| crystal | symmetry | case | method | remark | result | measured |
|---|---|---|---|---|---|---|
| triclinic BaBiSe3 | P-1, #2 | sulfur substituting for selenium (SSe) (5-fold site), site fraction 1/18 | HSE06 | - | substitution energy E_sub -0.03 eV | - |
| orthorhombic NiPdGe2 | Pmn2_1, #31 | - | MACE-MPA-0 (machine-learned potential) | - | NiGe–PdGe mixing energy (Pnma endmembers as reference) 39.57 meV per atom | - |
| orthorhombic PdSnS (010) | Pca2_1, #29 | t_film = 12.2 Å | r2SCAN | doubtful: this method may have relaxed the cell to another structure than the given one | surface energy σ 0.87 J m-2 | - |
| monoclinic Cs2Zn2STe2 (010) | C2/m, #12 | t_film = 11.0 Å | LDA | - | conduction band minimum below the vacuum level 2.70 eV | - |
| alpha-cristobalite SiO2 | P41212 | - | PBEsol | - | cell volume per atom 14.8 Å³/atom | volume 14.11 Å³/atom (10 K, diffraction) |
| monoclinic Zr2TiMoSe8 | C2/m, #12 | atomically thin sheet, 2 layers thick | HSE06 | - | E_vac − E_F 5.42 eV | - |
| trigonal CaScCu2Ge2 | P-3m1, #164 | gallium substituting for germanium (GaGe), 12.5% Ga doping | HSE06 | - | density of states N(E) averaged over approximately E_F ± 0.4 eV 0.276 states/eV per atom | - |
| Ru6Pt | C2/m | - | PBEsol | - | minimum distance between any two atoms 2.628 Å | - |
| tetragonal IrPd3 | I4/mmm, #139 | neutral missing iridium atom (VIr), calculated in a cell of 32 atoms | BEEF-vdW | - | density of states N(E) averaged over approximately E_F ± 0.4 eV 1.479 states/eV per atom | - |
| monoclinic Zr4ZnIn (110) | C2/m, #12 | t_film = 14.5 Å | r2SCAN+SOC | doubtful: it includes the strain energy of another functional's geometry | surface energy σ 1.57 J m-2 | - |
| orthorhombic Ag2SnSTe2 | Cmc2_1, #36 | - | r2SCAN+D3(BJ) | doubtful: the gap is so narrow that the bands may be inverted | m_h* (harmonic average over directions) 0.885 m_e | - |
| triclinic InCrBF6 | P1, #1 | copper substituting for chromium (CuCr), site fraction 1/4 | HSE06 | - | calculated largest gap near E_F 2.339 eV; calculated HOMO-LUMO gap 1.010 eV; total magnetization of the cell 13 Bohr magnetons; highest spin magnetic moment among all atomic sites 3.702 Bohr magnetons | - |
| NbWCrMn | F-43m | neutral W vacancy, 32-atom cell, from the pure elements | r2SCAN | - | formation energy 4.09 eV | - |
| Cr5Rh | P4/mmm | (110) surface, 8.0 Å film | PBEsol | doubtful | average nearest-neighbour interatomic distance 2.393 Å; slab thickness between the outermost nuclei 5.948 Å; minimum distance between any two atoms 2.334 Å | - |
| trigonal Ta6CoSn2 | P31m, #157 | neutral hydrogen in an interstitial position (H_i), calculated in a cell of 27 atoms | SG4 | - | density of states N(E) averaged over approximately E_F ± 0.4 eV 0.642 states/eV per atom | - |
| tetragonal CaIrPtSi2 | P4/nmm, #129 | - | optB86b-vdW | doubtful: it includes the strain energy of another functional's geometry | E_form -0.95 eV per atom | - |
| triclinic Cd4Hg3SeTe6 | P1, #1 | neutral missing tellurium atom (VTe) (site 3 of 6), calculated in a cell of 28 atoms | HSE06 | - | calculated largest gap near E_F 1.288 eV; calculated HOMO-LUMO gap 1.288 eV | - |
| orthorhombic Ta2O5 (tantalum(V) oxide) | Pmmn, #59 | - | HSE06 | - | calculated largest gap near E_F 3.862 eV; calculated HOMO-LUMO gap 3.862 eV | Ta2O5 (phase not stated): band gap 3.85 eV (crystalline) |
| monoclinic Mg2Zn4S5N | Pc, #7 | pair in the far arrangement | BEEF-vdW | doubtful: it includes the strain energy of another functional's geometry | pair association energy (negative favors association) -0.234 eV | - |
| Cd6S5Se | Cm | - | Stillinger-Weber (force field) | - | cell volume per atom 25.3 Å³/atom | - |
| Ru2NiB2 | P4/mbm | Pt substituting for Ni, 1 in 8 | HSE06 | - | density of states N(E) averaged over approximately E_F ± 0.4 eV 0.434 states/eV per atom | - |
| cubic Rb2MgCdF6 | Fm-3m, #225 | - | PBEsol | without LO-TO splitting | maximum zone-center phonon frequency (no LO-TO splitting) 486 cm-1 | - |
| double perovskite La2CoPtO6 (010) | - | t_film = 11.6 Å | PBEsol | - | average nearest-neighbour interatomic distance 2.034 Å; slab thickness between the outermost nuclei 10.64 Å; minimum distance between any two atoms 1.790 Å | - |
| monoclinic NiCo2Se4 (001) | - | t_film = 15.8 Å | PBEsol | - | surface energy σ 1.31 J m-2 | - |